TiMoReS6 [P3m1] by HSE06 => computed band gap 0.0 eV
Cu3In4Ni5 [P3m1], at 16 GPa by LDA => computed band gap 0.0 eV
Cd3HgTe4 [Amm2] by mBEEF => computed band gap 0.5 eV; vs observed: Cd0.75Hg0.25Te (alloy, F-43m): optical gap = 1.03 eV (film, electrodeposited, annealed at 300 C, optical absorption)
Ta4SnC2As [P-6m2] by PBEsol => computed band gap 0.0 eV
Mg2ScCrO6 [C2/m] by r²SCAN => computed band gap 0.0 eV
C3NbTa3W2 [P3m1], P3m1 order with 25% unlike pairs by PBEsol => computed band gap 0.0 eV
HfCuSiP [P4/nmm] by HSE12 => computed band gap 0.0 eV
Cl2FLa [P63/mmc], +1.6% biaxial strain in the (0001) plane, other dimensions held by HSE12s => computed band gap 6.1 eV
B11 AuTi, -1.6% uniaxial strain along [001] by SCAN => computed band gap 0.0 eV
Cd4Se5Zn [I-4] by WC => computed band gap 0.5 eV
Fr4Mg2Se3Te [Cm] by PBEsol0 => computed band gap 3.2 eV
AuGa4PdSc2 [Amm2] by PBEsol => computed band gap 0.0 eV
Au2BeSe3SiTe [P1] by BEEF-vdW => computed band gap 1.0 eV
MgHgTe2 [Amm2] by HSE06 => computed band gap 1.2 eV
PbZrO3 [Amm2], +1.5% uniaxial strain along [001] by DD-r2SCANH => computed band gap 4.3 eV
Al3Rh3Si [R-3m] by HSE06 => computed band gap 0.0 eV
CsRbAg6Te4 [C2/m], +1.6% uniaxial strain along [001] by mBEEF => computed band gap 2.4 eV
V5Ru3 [P4/mmm], +1.5% biaxial strain in the (001) plane by HSE06 => computed band gap 0.0 eV
Au2PtTi3 [P4/mmm], on the lattice of Sc3PtAu2 by PBEsol => computed band gap 0.0 eV
InAlTe2 [R3m] by HSE06 => computed band gap 0.0 eV
chalcopyrite As2GeZn, at 2 GPa by r2SCAN0 => computed band gap 2.0 eV; vs observed: As2GeZn (I-42d) at ambient pressure: band gap = 1.15 eV
B2 AlFe, +1.6% biaxial strain in the (111) plane, other dimensions held by HSE06 => computed band gap 0.0 eV; vs observed: unstrained AlFe (Pm-3m): band gap = 0 eV (metallic, no gap)
1T-PdS2 by HSE06+D3(BJ) => computed band gap 0.0 eV; vs observed: PdS2 (Pbca): band gap = 0.7 eV
GeMgP2 [Fdd2] by r²SCAN => computed band gap 1.7 eV; vs observed: GeMgP2 (sphalerite, F-43m): band gap = 2.0 eV
Br2Cd, ultrathin sheet by HSE06 => computed band gap 4.3 eV
Ni3Se4V [P-42m], +2% biaxial strain in the (001) plane, other dimensions held by r²SCAN => computed band gap 0.0 eV
BaSrFe2O6 [P4/mmm] by HSE12s => computed band gap 0.0 eV
Au, +0.75% biaxial strain in the (111) plane by HSEsol => computed band gap 0.0 eV; vs observed: unstrained Au (Fm-3m): band gap = 0 eV (a metal, no gap)
FeHSn [Pmma] by HSE06 => computed band gap 0.0 eV
NaNbO3 [Pm-3m], at 2 GPa by HSE06 => computed band gap 3.0 eV; vs observed: NaNbO3 (cubic, Pm-3m) at ambient pressure: optical gap = 3.29 eV (powder, polymerised gel synthesis, UV-visible absorption)
C12H4I4O2S4 [P-1], at 8 GPa by r2SCAN+rVV10 => computed band gap 0.0 eV
Cu3Ga2Ti5 [P3m1] by LDA => computed band gap 0.0 eV